First-principles data

DFT (PBEsol) gives trigonal Zr₅HfCN₅ (space group P3m1) a DOS near EF (about ±0.4 eV) of 0.293 states/eV per atom.

vdW-DF-cx gives rhombohedral Be₃ZnS₂Te₂ (space group R3m) a volume per atom of 19.7 A^3/atom.

HSE06@PBE gives vacancy-ordered double perovskite Cs₂PtBr₆ a calculated Eg of 2.38 eV. Measurements on it find an optical gap of 1.88 eV (powder).

PBE+D3(BJ) gives monoclinic Nb₂O₅ (space group P2₁/m) (remark: without LO-TO splitting) a highest Γ-point phonon frequency of 971 cm⁻¹. As measured, Nb2O5 (H, P2/m) has a highest zone-centre phonon of 995 cm⁻¹ (298 K).

DFT (PBE) predicts that cubic CoAuCuIn (space group F4̄3m) (-1.2% biaxial strain in the (110) plane) has a magnetization M of 0.13 μB per atom.

r2SCAN meta-GGA gives Cd4S3Te (space group P3m1) (-3.6% biaxial strain in the (0001) plane, other dimensions held) an elastic strain energy of 31.34 meV atom⁻¹ and an average in-plane normal stress (+ tensile, − compressive) of -5.122 GPa.

revPBE+D3(BJ) gives tetragonal AgO₄I (space group I4̄2m) a lowest zone-centre optic mode frequency (negative when imaginary) of 72.11 cm⁻¹.

SevenNet-0 (machine-learned potential) gives trigonal ThHf₂O₆ (space group P3̄1m) an incompressibility of 165 GPa.

DFT (PBE) gives cubic RbTlPtI₆ (space group F4̄3m) (on the lattice of RbKPtI6) a calculated Eg of 0.28 eV.

GW (G0W0 from PBE) gives GaBN2 (space group P3m1) a calculated lowest direct band-gap energy E_dir of 4.774 eV.

r2SCAN meta-GGA gives hexagonal InGaO3 (space group P63/mmc) a volume per atom of 11.5 A^3/atom. In the lab, InGaO3 (P63/mmc) shows a volume of 11.42 Å³/atom (diffraction).

PW91 gives GeO2 (space group C2/c) a ΔEf of -1.56 eV/atom. Measurements on GeO2 (amorphous) find a formation enthalpy of -128.3 kcal/mol (298 K, glass).

DFT (PBEsol) gives InAl3O6 (space group R32) (+2% biaxial strain in the (0001) plane) an elastic strain energy of 11.06 meV atom⁻¹ and an average in-plane normal stress (+ tensile, − compressive) of 9.279 GPa.

CHGNet 0.3.0 (machine-learned potential) gives a nanosheet of TaVNb₂S₈ (-2.4% biaxial strain in its plane) an elastic strain energy of 6.966 meV atom⁻¹ and a mean in-plane 2D stress (positive = tensile) of -1.607 N/m.

GFN1-xTB (tight binding) gives orthorhombic TiO₂ (space group Pnma) (+2% biaxial strain in the (010) plane) (remark: doubtful: it relaxed to a cell whose proportions differ from the given one's by over 8%) an elastic strain energy of 5.081 meV atom⁻¹ and an average in-plane normal stress (+ tensile, − compressive) of 2.752 GPa.

rSCAN gives monoclinic PtAgAu₂ (space group P2/m) a DOS near EF (about ±0.4 eV) of 0.349 states/eV per atom.